First-principles data

Compound & Space group & Case & Functional & Remark & Result & measured \\
\hline
monoclinic ordered Ta$_{0.5}$Nb$_{0.5}$P & Pc, #7 & - & r²SCAN & - & enthalpy of formation -1.06 eV/atom & - \\
monoclinic SSb$_{4}$Sc$_{6}$Se & C2, #5 & - & PET-MAD-S 1.6 (machine-learned potential) & - & arithmetic mean of the Voigt and Reuss shear moduli 46.47 GPa; VRH-averaged elastic modulus E 114.2 GPa; Poisson's ratio (Hill) 0.228; longitudinal sound velocity v$_{l}$ (polycrystalline) 5.067 km s⁻¹; polycrystalline shear wave velocity 3.007 km s⁻¹; Debye temperature Θ$_{D}$ from the average sound velocity 346.8 K & - \\
alpha-SeSn & - & [010], [001] shear strain component = +3.38% & OFR2 & - & conduction-band effective mass 0.22 m0 & - \\
rhombohedral GdLiS$_{2}$ & R$\bar{3}$m, #166 & - & r²SCAN & - & enthalpy of formation -2.09 eV/atom & - \\
monoclinic Hg$_{3}$Se$_{5}$TeZn$_{3}$ & C2/m, #12 & - & PET-MAD-S 1.6 (machine-learned potential) & - & softest optical mode frequency at q = 0 (negative if unstable) -104.0 1/cm & - \\
trigonal Cu$_{2}$LaLiNi$_{2}$ & P$\bar{3}$m1, #164 & - & r²SCAN & - & crystallographic density D$_{x}$ 6.888 g/cc; average nearest-neighbor distance ⟨d$_{NN}$⟩ 2.510 Å; unit-cell edge length a 4.046 Å; unit cell dimension c 6.636 Å; average Li-site bond length (12 nearest neighbors) 2.644 Å & - \\
orthorhombic Ag$_{12}$SbSn$_{3}$ & Fmm2, #42 & - & PET-MAD-S 1.6 (machine-learned potential) & - & atomic volume 19.0 Å^3/atom & - \\
trigonal In$_{3}$SSe$_{2}$ & P3m1, #156 & - & r2SCAN+rVV10 & doubtful: it includes the strain energy of another functional's geometry & enthalpy of formation -0.67 eV/atom & - \\
FePb & P6/mmm & - & MS2 & - & magnetization M 1.20 Bohr magnetons per atom & - \\
cubic Cu$_{3}$La$_{3}$Sb$_{4}$ & I$\bar{4}$3d, #220 & at p = 6 GPa & r²SCAN & - & median photon energy of the optical transitions 2.510 eV & - \\
monoclinic NiPS$_{3}$ & C2/m, #12 & uniaxial strain ∥ [100]: +1% & rev-vdW-DF2 & - & m$_{h}$* (harmonic average over directions) 0.757 m0; maximum local spin moment 1.042 Bohr magnetons; energy difference ΔE with respect to the unstrained lattice 0.682 meV/atom; uniaxial normal stress (compression negative) 1.310 GPa & unstrained NiPS3 (monoclinic layered honeycomb, C2/m): ordered moment = 1.05 μB (for Ni, quoted from earlier experiment) \\
rhombohedral CoGe$_{2}$NiSi$_{2}$ & R3m, #160 & - & LAK & - & average DOS within approximately ±0.2 eV of the Fermi level 0.195 states/eV per atom & - \\
Fe6PtPdNi2 & P4mm & - & HSE & - & average DOS within approximately ±0.2 eV of the Fermi level 0.295 states/eV per atom; near-E$_{F}$ spin polarization -29.25 %; maximum local spin moment 3.514 Bohr magnetons & - \\
ordered GaTe$_{0.5}$Se$_{0.5}$ & - & 2D sheet & r²SCAN & - & mean in-plane stiffness (2D Young's modulus) 70.50 N/m & - \\
Ba2La2CuAgO8 & Amm2 & - & MACE-MPA-0 (machine-learned potential) & - & atomic volume 15.3 Å^3/atom & - \\
orthorhombic Ag$_{2}$BaSe$_{2}$SiTe$_{2}$ & Fmm2, #42 & uniaxial strain ∥ [001]: +3% & HSE & - & unit-cell edge length a 10.09 Å; lattice parameter b 10.60 Å; unit cell dimension c 8.913 Å; crystallographic density D$_{x}$ 5.532 g/cc; average nearest-neighbor distance ⟨d$_{NN}$⟩ 2.606 Å; distance from silicon to the closest atom in its first coordination shell 2.264 Å & - \\